Computed values

Compound; Space group; Case; observed; Method; Remark; Heat of formation [eV atom⁻¹]
Fe13Ge3; Pm-3m; -; -; PBE; doubtful: it includes the strain energy of another functional's geometry; -0.01
Cd5SeTe4; R3m; -; -; PET-OMat-S (machine-learned potential); -; -0.48
CCd2Li4S2; P4/mmm; -; -; PBE; -; -0.28
Ba2O9SrTi3; Pm; -; -; PBEsol; -; -3.24
C2Ge2Si3Zr; P3m1; -; -; PBE; doubtful: it includes the strain energy of another functional's geometry; 0.07
MoO9W2; Cmmm; -; -; PBE; doubtful: it includes the strain energy of another functional's geometry; -2.02
Co3NiSi8; Cmmm; -; -; SevenNet-l3i5 (machine-learned potential); -; -0.48
zinc-blende CdS; F-43m; -; formation enthalpy = -147.6 kJ/mol (powder, 298 K, oxide melt drop solution calorimetry); PBE+D3(BJ); -; -0.68
PbSSnTe; P4/mmm; -; -; PBE; -; -0.34
IIn; Fm-3m; -; IIn (Cmcm): formation enthalpy = -27.8 kcal/mol (298 K); PBE; -; -0.58
CdZnIn4O8; F-43m; -; -; PBE; doubtful: it includes the strain energy of another functional's geometry; -1.41
Al8Cu4La; I4/mmm; -; -; rev-vdW-DF2; -; -0.31
CaSrZr2O6; P4/mmm; -; -; PBE; -; -3.21
NbO4V; Pmma; -; -; r²SCAN; -; -2.62
WSSe; P-3m1; -; -; vdW-DF-cx; -; -0.77
Al5N8Y3; Cm; -; -; PBE; doubtful: it includes the strain energy of another functional's geometry; -1.42
WP2; C2/m; -; -; TPSS; doubtful: it includes the strain energy of another functional's geometry; -0.36
AuF2H2Lu; R3m; -; -; PET-MAD-S 1.6+D3(BJ) (machine-learned potential); -; -1.56
HfN8Si5; Pm; -; -; PBE; doubtful; -1.06
B7N6P; I-4m2; -; -; PBEsol; -; -1.01
HfWVC3; P-3m1; P-3m1 order with 33% unlike pairs; -; r2SCAN+SOC; doubtful: it includes the strain energy of another functional's geometry; -0.48
Al2GeO5; Pnma; -; -; PBE; -; -2.43
MoFeCo3Cu3; P-4m2; -; -; PBE; doubtful: it includes the strain energy of another functional's geometry; 0.19
Mo2Si6Ti; C222; -; -; PBEsol; -; -0.62
AuNi2; Immm; -; -; PBEsol; -; 0.10
Si4TiZr3; Pm; -; -; SevenNet-0 (machine-learned potential); -; -0.89
cubic BaO3Ti; Pm-3m; -; BaO3Ti (P4mm): formation enthalpy = -1659.8 kJ/mol (298 K); PBE; -; -3.06
Mg4SeTe3; P4mm; -; -; rev-vdW-DF2; -; -0.88
HfO4Zr; P-4m2; -; -; r²SCAN; -; -3.83
TiGe2TaO6; P4/mmm; -; -; PBEsol; -; -2.03
BInN2; C2/m; -; -; LDA; -; -0.27
CdHgSeTe; I-4m2; -; -; PBE; -; -0.34